First-principles data

## TcSbO2F8 (P2_1/c)
hybrid DFT (HSE06) results
calculated band gap: 5.02 eV

## SrNb3S6 (P6_3/mcm)
hybrid DFT (HSE06) results
calculated band gap: 0.00 eV

## C8H36N4O16P4 (P-1)
hybrid DFT (HSE06) results
calculated band gap: 7.28 eV

## RbAsS3 (P21)
hybrid DFT (HSE06) results
calculated band gap: 2.73 eV

## CsSb2S4 (P-1)
GW (G0W0@r2SCAN) results
calculated band gap: 2.13 eV
measured: band gap = 2.05 eV (experimental gap quoted from McCarthy and Kanatzidis)

## Zr3ZnIn (P2_1/m)
DFT (r2SCAN) results
calculated band gap: 0.00 eV

## UO2(C2O4)·3H2O (P21/c)
hybrid DFT (HSE06) results
calculated band gap: 4.33 eV

## AgAlS2 (P3m1)
GW (G0W0@r2SCAN) results
calculated band gap: 3.07 eV
measured: AgAlS2 (chalcopyrite, I-42d): band gap = 3.13 eV

## Ca2MnO3 (P-3m1)
hybrid DFT (HSE06) results
calculated band gap: 4.30 eV

## MnCoAs6 (C2/m)
DFT (r2SCAN) results
calculated band gap: 0.00 eV

## CuAl2S4 (I-42m)
DFT (r2SCAN) results
calculated band gap: 0.00 eV

## Rb2KInF6 (Fm-3m)
hybrid DFT (HSE06) results
calculated band gap: 7.52 eV

## LaAu5Ga2Sn (P4/mmm)
hybrid DFT (HSE06) results
calculated band gap: 0.00 eV

## Tl3NdSm2S6 (C2/m)
hybrid DFT (HSE06) results
remark: 4f levels left out
calculated band gap: 2.18 eV

## Cr2AlB2 (P4/mbm)
DFT (r2SCAN) results
calculated band gap: 0.00 eV

## RbAgMnBr6 (P312)
hybrid DFT (HSE06) results
calculated band gap: 0.51 eV

## WFe4Pt (F-43m)
hybrid DFT (HSE06) results
calculated band gap: 0.00 eV

## Ca4SbAsBr2 (P2/m)
hybrid DFT (HSE06) results
calculated band gap: 1.63 eV

## NaFeI4 (I-4)
hybrid DFT (HSE06) results
calculated band gap: 2.43 eV

## Ca3N4 (C2/m)
hybrid DFT (HSE06) results
calculated band gap: 0.41 eV

## Fr2KRhF6 (Fm-3m)
hybrid DFT (HSE06) results
calculated band gap: 4.62 eV

## MgIn2VO6 (P1)
hybrid DFT (HSE06) results
calculated band gap: 2.66 eV

## Li2MgPd3O8 (R-3m)
DFT (r2SCAN) results
calculated band gap: 1.43 eV

## Na3Bi2NpS6 (C2/m)
hybrid DFT (HSE06) results
calculated band gap: 2.21 eV